Simulation summary

delafossite CuInO2 [R-3m], +2.25% biaxial strain in the (11-20) plane
functional: PET-OMAD-S (machine-learned potential)
volume per atom: 14.0 A^3/atom
lab value: unstrained CuInO2 (R-3m): volume 13.60 Å³/atom (diffraction)

L10 FePt [P4/mmm], +0.5% biaxial strain in the (001) plane
functional: MEAM (force field)
total energy per atom referenced to zero strain: 0.407 meV/atom
average in-plane normal stress (+ tensile, − compressive): 0.961 GPa

MnCdPI [P3m1]
functional: PET-OMat-S (machine-learned potential)
volume per atom: 24.1 A^3/atom

Co2ZrSi2 [I4/mmm], -1.5% uniaxial strain along [110]
functional: SevenNet-0 (machine-learned potential)
volume per atom: 13.5 A^3/atom

CaHgAsI [Pmm2]
functional: PBE+SOC
remark: doubtful
directionally averaged hole effective mass (harmonic mean): 1.946 mₑ

ordered Hg0.5Zn0.5S [P3m1]
functional: r²SCAN
volume per atom: 22.7 A^3/atom

tin lead silicide Sn2PbSi5 [Pm]
functional: PBE
remark: doubtful
electronic density of states near the Fermi level (within about 0.2 eV): 0.032 states/eV per atom

tin phosphide Sn3P4 [I-43d], at p = 20 GPa
functional: PET-OMAD-S (machine-learned potential)
volume per atom: 16.6 A^3/atom

tantalum hafnium molybdenum selenide Ta2HfMoSe8 [P3m1]
functional: LDA
electronic density of states near the Fermi level (within about 0.4 eV): 0.449 states/eV per atom

InAl4N5 [R-3m], -0.75% biaxial strain in the (0001) plane
functional: mBJ
directionally averaged hole effective mass (harmonic mean): 0.716 mₑ

ordered Mg0.5Zn0.5Fe2O4 [R3m]
functional: PBE+U
total magnetic moment per atom: 0.71 μ_B/atom
lab value: Mg0.5Zn0.5Fe2O4 (alloy, Fd-3m): saturation moment per atom 0.7 μB

Al7P6As [Cm]
functional: PBEsol
remark: doubtful
directionally averaged hole effective mass (harmonic mean): 0.335 mₑ